First-principles data

## Pb<sub>6</sub>S<sub>5</sub>Se (10-10) (P-3m1, No. 164), 3.7-Å-thick slab
DFT (PBEsol) results
valence band maximum below the vacuum level: 4.6 eV

## 1T-LiTiS2 (P-3m1)
DFT (PBE) results
V/N: 16 Å3/atom
experiment: volume = 16.03 Å³/atom (diffraction)

## NbAs (niobium arsenide) (I4<sub>1</sub>md, No. 109), (100)-oriented surface, 6.9-Å-thick slab
rev-vdW-DF2 results
work function: 4.7 eV

## In<sub>3</sub>P<sub>2</sub>Sb (100) (I-4m2, No. 119), 4.3-Å-thick slab
DFT (PBE) results
valence band maximum below the vacuum level: 4.6 eV

## Fe<sub>8</sub>CN (Fm-3m, No. 225), Ni<sub>Fe</sub> (14-fold site), 12.5% Ni doping
LAK results
mean density of states in a window of roughly ±0.4 eV centred on E<sub>F</sub>: 0.598 states/eV per atom
spin polarisation near the Fermi level: -59.59 %
net magnetic moment of the simulation cell (spin only): 20.16 μB
largest local spin magnetic moment μ<sub>spin</sub>: 3.134 μB

## SnFe<sub>3</sub> (110) (Fm-3m, No. 225), 6.3-Å-thick slab
MACE-MPA-0 (machine-learned potential) results
surface energy γ: 1.4 J m⁻²

## C15 Fe<sub>2</sub>Lu, Cu<sub>Fe</sub>, 6.25% Cu doping
DFT (PBE) results
mean density of states in a window of roughly ±0.4 eV centred on E<sub>F</sub>: 0.926 states/eV per atom
spin polarisation near the Fermi level: -24.07 %
net magnetic moment of the simulation cell (spin only): 25.73 μB
largest local spin magnetic moment μ<sub>spin</sub>: 2.001 μB

## CdZn7S8 (P3m1), P substituting for S (site 3 of 8), 12.5% P
HSE06+D3(BJ) results
calculated electronic gap between occupied and empty levels: 0.000 eV

## ordered NiGe<sub>0.5</sub>Si<sub>0.5</sub> (010) (Pmc2<sub>1</sub>, No. 26), 11.5-Å-thick slab
DFT (PBE) results
average nearest-neighbour interatomic distance: 2.306 Å
distance between the top and bottom atomic planes of the slab: 10.01 Å
minimum nearest-neighbour distance: 2.232 Å

## CuPt-ordered Ga2PAs (R3m), (11-20) surface, 3.9 Å film
HSE06@PBE results
electron affinity: 3.4 eV

## bismuth-I, Sb<sub>Bi</sub>, 3.12% Sb doping
r2SCAN meta-GGA results
cell parameter a: 4.523 Å
average bond length at the dopant site (6 nearest neighbors): 3.318 Å

## NiPdSi<sub>2</sub> (010) (Pmn2<sub>1</sub>, No. 31), 5.4-Å-thick slab
vdW-DF2 results
calculated band gap: 0.0 eV

## ordered InP<sub>0.6</sub>Sb<sub>0.4</sub> (11-20) (R3m, No. 160), 4.3-Å-thick slab
r2SCAN meta-GGA results
average nearest-neighbour interatomic distance: 2.582 Å
distance between the top and bottom atomic planes of the slab: 3.271 Å
minimum nearest-neighbour distance: 2.484 Å

## Ni<sub>3</sub>Pt (C2/m, No. 12)
EAM (force field) results
V/N: 11 Å3/atom

## NiAs-type TiAs (P63/mmc), (11-20) surface, 5.4 Å film
DFT (PBE) results
mean density of states in a window of roughly ±0.4 eV centred on E<sub>F</sub>: 0.807 states/eV per atom

## Cu (Fm-3m), (001) surface, 7.3 Å film
r2SCAN meta-GGA results
surface energy γ: 1.7 J m⁻²
experiment: Cu (Fm-3m): mean surface energy = 1.67 J/m² (near melting point)